Simulation summary

ordered In0.25Al0.75As0.5Sb0.5 (P3m1) by rMS-RPBEl -> E_f -0.2 eV per atom
Sn2ZrO4 (P4_2/mbc) by HSE -> second-order elastic constant C33 178.9 GPa, second-order elastic constant C44 25.43 GPa, Poisson's ratio (Voigt–Reuss–Hill average) 0.344
Cu5Ir (P4/mmm) by MACE-MPA-0 (machine-learned potential) -> compression modulus 152 GPa
Mg4MnCd3S4Te4 (Cm), [010] axis strained uniaxially by +4.5% by LAK -> largest atomic spin magnetic moment 4.434 μ_B
CdLa2MnO6 (R-3) by HSE -> largest atomic spin magnetic moment 2.756 μ_B
Zr2TiPt4Si4 (Immm), [010] axis strained uniaxially by +1.2% by r²SCAN -> longest center-to-vertex distance in the Si coordination polyhedron 2.982 angstrom, average lateral strain -0.333 %
Cu7Ni (Fm-3m) by r²SCAN -> density of states within about 0.4 eV of the Fermi energy 0.357 states/eV per atom
Ti2VAu (P4_2/mmc) by PET-OMat-S (machine-learned potential) (remark: without LO-TO splitting) -> highest Γ-point phonon frequency 318 1/cm
Sb2AsS2 (C2/m), under biaxial strain of +3% in the (100) plane by DFT-LDA -> energy relative to the unstrained structure 10.71 meV per atom, mean in-plane stress (negative in compression) 2.483 GPa
CdSiSbAs (I2_12_12_1) by GGA-PBEsol (remark: doubtful: the gap is so narrow that the bands may be crossed or inverted) -> theoretical band gap 0.1 eV
silicon(IV) selenide (P-3m1) by DFT-LDA -> E_f -0.4 eV per atom [expt.: SiSe2 (phase not stated): formation enthalpy = -177.6 kJ/mol (single crystal, 298.15 K, fluorine combustion calorimetry)]
Zr6In2N (P4/mmm) by LAK -> density of states within about 0.2 eV of the Fermi energy 0.905 states/eV per atom
TiIrSi (Pnma), [001] axis strained uniaxially by +0.5% by r²SCAN -> longest center-to-vertex distance in the Ti coordination polyhedron 2.907 angstrom, average lateral strain -0.164 %
BaIn2O4 (I4/mmm), same cell size and shape as SrIn2O4 by SCAN -> electron band mass 0.31 m₀
Hg2Cd4S3Se3 (P3m1) by MACE-MPA-0+D3(BJ) (machine-learned potential) (remark: without LO-TO splitting) -> highest Γ-point phonon frequency 279 1/cm
AlB2-type BaGa2 by SOGGA11 -> cell volume per atom 31 Å^3/atom
C6H14F2N2O10Sn2 (P-1) by HSE -> theoretical band gap 4.0 eV
Mg3Sn2S3Te2 (R3m) by HSE -> theoretical minimum direct band gap 1.622 eV
Ta4SeS11 (Pm), +2% biaxial strain in the (010) plane by rev-vdW-DF2 -> density of states within about 0.4 eV of the Fermi energy 0.210 states/eV per atom, energy relative to the unstrained structure 4.943 meV per atom, mean in-plane stress (negative in compression) 1.945 GPa
rock-salt niobium(IV) carbide by optB88-vdW -> density of states within about 0.2 eV of the Fermi energy 0.381 states/eV per atom, ⟨vF⟩ 7.811 10⁵ m/s
magnetite (ferrosoferric oxide) (Fd-3m), [110], [001] shear strain component = +1.5% by r²SCAN (remark: doubtful: the cells may be in different spin or electronic states, so their differences needn't come from the stated change) -> density of states within about 0.4 eV of the Fermi energy 0.389 states/eV per atom, electron spin polarization in an energy window around EF -72.70 %, energy relative to the unstrained structure -2.281 meV per atom
ordered Al0.5In0.5B4P3Sb2 (Pm), [010] axis strained uniaxially by +2% by HSE -> cell volume per atom 16 Å^3/atom
Sc2FeAl4Ge2 (I4/mmm) by GAM -> E_f -0.2 eV per atom
ZrAs2O6F2 (P-3m1), [0001] axis strained uniaxially by +1.2% by GW (G0W0 from HSE06) -> theoretical band gap 7.5 eV
CoPt2PdSi4 (Pm) by LAK -> density of states within about 0.2 eV of the Fermi energy 0.252 states/eV per atom
calcium metatantalate (P4/mmm) by HSE06+BSE -> electron–hole binding energy of the lowest direct excitonic state 0.443 eV, first bright exciton energy EX 3.771 eV, refractive index n at 589 nm with electron-hole interaction 2.272
strontium titanium oxide (Amm2) by PBEsol+U (remark: doubtful) -> theoretical band gap 2.2 eV [expt.: SrTiO3 (perovskite, Pm-3m): band gap = 3.25 eV (indirect)]
SmAuGe (Cmc2_1), under biaxial strain of -2% in the (0001) plane by GGA-PBEsol -> density of states within about 0.4 eV of the Fermi energy 2.587 states/eV per atom, largest atomic spin magnetic moment 5.536 μ_B, energy relative to the unstrained structure 8.535 meV per atom, mean in-plane stress (negative in compression) -3.048 GPa
VTi5Al2 (R-3m) by MACE-MPA-0 (machine-learned potential) -> lowest zone-center optical phonon frequency (negative if imaginary) 86.37 1/cm
Rb2InGaAs2O (Cm) by GGA-PBEsol -> cell volume per atom 26 Å^3/atom
C6H8FNTe2 (P4_1) by r²SCAN+D3(BJ)-ATM -> cell volume per atom 12 Å^3/atom
magnesium germanium nitride (R-3m) by HSE -> theoretical band gap 3.9 eV [expt.: MgGeN2 (Pna21): band gap = 4.28 eV (film, optical transmittance)]